MgZnSi2P4O16 (#12) by DFT-HSE06 => computed minimum direct energy gap 6.682 eV
CsAlAsH (#156), +2.4% biaxial strain in the (0001) plane, other dimensions held by DD-r2SCANH => computed minimum direct energy gap 2.808 eV
Ag2GeSSe2 (Cmc21), +2.4% biaxial strain in the (001) plane by DFT-PBEsol (remark: doubtful: the gap is so narrow that the bands may be crossed or inverted) => computed minimum direct energy gap 0.230 eV
β-MgMoO4 (C2/m), -1.5% biaxial strain in the (001) plane by PBEsol0 => computed minimum direct energy gap 6.069 eV; vs measured: unstrained MgMoO4 (C2/m): band gap = 4.97 eV (single crystal, optical absorption edge)
W3MoSe6Te2 (#25) by r2SCAN+D3(BJ) => computed minimum direct energy gap 0.901 eV
BaMgAg2V2O8 (#147), +0.8% uniaxial strain along [0001] by DFT-PBEsol => computed minimum direct energy gap 2.815 eV
manganese dioxide (#58) by LDA+U => computed minimum direct energy gap 0.489 eV; vs measured: MnO2 (pyrolusite, P42/mnm): band gap = 0.25 eV
Cd6HfO8 (#225), at 2 GPa by DFT-HSE06 => computed minimum direct energy gap 1.585 eV
Sn4H8N2S2 (C2/c), +2% biaxial strain in the (001) plane by DFT-HSE06 => computed minimum direct energy gap 2.894 eV
BaSrZr2O6 (#44), +2% uniaxial strain along [100], other dimensions held by PBE0@PBE => computed minimum direct energy gap 6.025 eV
defect chalcopyrite CdAl2Se4 (I-4), +1.6% biaxial strain in the (001) plane by HSE06@PBE => computed minimum direct energy gap 2.861 eV; vs measured: unstrained CdAl2Se4 (I-4): band gap = 3.08 eV (13 K, optical energy gap)
PbTi2SnO6 (#38), -1.5% uniaxial strain along [100], other dimensions held by DFT-HSE06 => computed minimum direct energy gap 2.574 eV, E(ε) − E(0) 2.313 meV atom⁻¹, uniaxial stress (+ tensile, − compressive) -2.992 GPa
Ca3V2O8 (C2/m), -2.25% uniaxial strain along [010] by DFT-HSE06 => computed minimum direct energy gap 5.246 eV; vs measured: unstrained Ca3V2O8 (R3c): optical gap = 3.5 eV (fundamental absorption boundary, optical absorption)
TlYbF3 (#221) by DFT-HSE06 (remark: 4f levels left out) => computed minimum direct energy gap 5.696 eV, median of the energy distribution of optical transitions 9.642 eV
calcium astatide (#164), +3% biaxial strain in the (0001) plane, other dimensions held by HSE06+D3 => computed minimum direct energy gap 3.761 eV, hole effective mass mh* harmonically averaged over directions 0.692 m_0, E(ε) − E(0) 7.594 meV atom⁻¹, direction-averaged in-plane stress σip (positive for tension) 0.884 GPa
SnSb2Te4 (#166), +1.5% uniaxial strain along [1-100] by r2SCAN+rVV10 => computed minimum direct energy gap 0.305 eV
NbN (I41md) by r2SCAN+rVV10 => computed minimum direct energy gap 0.841 eV
double perovskite Ba2YSbO6 (Fm-3m) by SCAN+rVV10 => computed minimum direct energy gap 4.710 eV
Cu3TaS3Te (#160) by DFT-HSE06 => computed minimum direct energy gap 3.148 eV, hole effective mass mh* harmonically averaged over directions 0.606 m_0
monoclinic silver carbonate, -0.75% uniaxial strain along [100] by DFT-HSE06 => computed minimum direct energy gap 2.681 eV
zinc telluride (#164) by HSE06+D3(BJ) => computed minimum direct energy gap 1.781 eV; vs measured: ZnTe (F-43m): band gap = 2.2 eV (approximate)
SnPtSe4 (#74) by DFT-HSE06 => computed minimum direct energy gap 1.094 eV
tetragonal LiYO2 by TASK => computed minimum direct energy gap 6.381 eV
Sr6N2BiAs (#225) by WC => computed minimum direct energy gap 0.390 eV
SrSi2-type barium disilicide, +2.4% biaxial strain in the (001) plane, other dimensions held by LAK => computed minimum direct energy gap 0.376 eV; vs measured: BaSi2 (Pnma): smallest direct gap = 1.39 eV (film, 500 nm, 295 K, direct absorption edge from photocurrent spectrum)
Y6WS12 (R-3), -2.4% biaxial strain in the (0001) plane, other dimensions held by r2SCAN0 => computed minimum direct energy gap 2.239 eV
AgInSe2 (P42/m) by WC => computed minimum direct energy gap 2.689 eV; vs measured: AgInSe2 (chalcopyrite, I-42d): band gap = 1.2 eV (direct)
Sb2Sc2Se3Te3 (#160) by HSE06+D3(BJ) => computed minimum direct energy gap 0.830 eV
Pb4AgAuO6 (#63), at 20 GPa by DFT-HSE06 => computed minimum direct energy gap 1.103 eV
SnBiSe3 (R-3) by GW (G₀W₀@HSE06) => computed minimum direct energy gap 0.822 eV
K2PdS2 (Pbam) by RS-DDH => computed minimum direct energy gap 2.981 eV
Ag2CdSnTeS2Se (#8), +1.2% uniaxial strain along [010] by SCAN0 => computed minimum direct energy gap 1.568 eV